DFT results

LuLa₃Se₆ in No. 58
functional: GGA-PBEsol
average volume per atom: 26.2 A^3/atom
observed: volume 26.68 Å³/atom (193 K, diffraction)

scheelite-type CaMoO4 in I41/a, on the r2SCAN structure
functional: PBEsol-1/2
calculated direct gap E_g^dir: 4.69 eV
observed: band gap 3.87 eV (powder, optical band gap)

P-phase NaNbO3 in Pbcm
functional: revPBE+D3
formation energy per atom: -2.45 eV atom⁻¹
observed: formation enthalpy -1315.9 kJ/mol, or -2.7277 eV/atom (298 K)

TiBi₁₂O₂₀ in No. 197
functional: vdW-DF2
bulk modulus: 48 GPa